r2SCAN+rVV10 gives CsBa2Bi4O12 in #123 a volume of 16.1 A^3/atom. HSE06 gives Zn2Ga2O5 in #63 a volume of 12.1 A^3/atom. r2SCAN+rVV10 predicts that Cu3Se4 in #164 has a volume of 20.0 A^3/atom. r2SCAN predicts that AlAs has a volume of 22.9 A^3/atom. When AlAs (F-43m) is measured, the volume is 22.67 Å³/atom (diffraction). r2SCAN+rVV10 gives Ag2S3 in #43 a volume of 22.3 A^3/atom. r2SCAN+U gives langbeinite-type K2Ni2(SO4)3 a volume of 12.6 A^3/atom. In experiments on K2Ni2(SO4)3 (P213), the volume is 12.55 Å³/atom (diffraction). r2SCAN+rVV10 predicts that GaGeSiP in #9 has a volume of 20.5 A^3/atom. r2SCAN+rVV10 gives SnS in #5 a volume of 24.9 A^3/atom. Experimentally, SnS (Pnma) has a volume of 24.31 Å³/atom (diffraction). r2SCAN+D4 gives SiOS in #19 a volume of 17.4 A^3/atom. r2SCAN+U gives Ba3TiO5 in #130 a volume of 17.9 A^3/atom. r2SCAN gives Mg3ZrNi8Ga3Ge in #221 a volume of 12.9 A^3/atom. r2SCAN predicts that CuNiV2O7 in P21/c has a volume of 11.4 A^3/atom. r2SCAN+rVV10 predicts that Na5InP6O18 in #1 has a volume of 12.9 A^3/atom. r2SCAN+rVV10 predicts that LiZnSn in #216 has a volume of 19.9 A^3/atom. PBEsol predicts that Ca3Cr2O8 in C2/c has a volume of 12.3 A^3/atom. r2SCAN+rVV10 predicts that MgHg2In6P5S4 in #119 has a volume of 25.6 A^3/atom. HSE06 predicts that chalcopyrite BeSnAs2 in #122 has a volume of 22.1 A^3/atom. r2SCAN gives Pb3MgS4 in #123 a volume of 24.9 A^3/atom. r2SCAN+U predicts that CaCeCu2O4 in C2/m has a volume of 15.9 A^3/atom. r2SCAN predicts that PbZrTiSnO6 in #160 has a volume of 13.6 A^3/atom. r2SCAN+rVV10 gives (NO)(BF4) in #62 a volume of 11.6 A^3/atom. r2SCAN+rVV10 predicts that Be3PdTe4 in #115 has a volume of 23.4 A^3/atom. r2SCAN gives CdGa2SnP4 in #111 a volume of 22.7 A^3/atom. r2SCAN gives Cs3RbHf2O6 in Ama2 a volume of 21.0 A^3/atom.